First-principles data

Formula & Symmetry & Method & Maximum fraction of atoms other than O and H dissolved or released as gas at pH 0 between −0.2 and 0.2 V [%] & Volume ratio of oxygen-containing solid products to the parent phase at its least stable potential between −0.2 and 0.2 V at pH 0 & Highest energy above the Pourbaix hull at pH 0 for potentials from −0.2 to 0.2 V [eV/atom] \\
\hline
Fe13Si2 & P-1 & a Pourbaix diagram (r2SCAN, with tabulated energies of ions and oxides) & 100 & 0.00 & 2 \\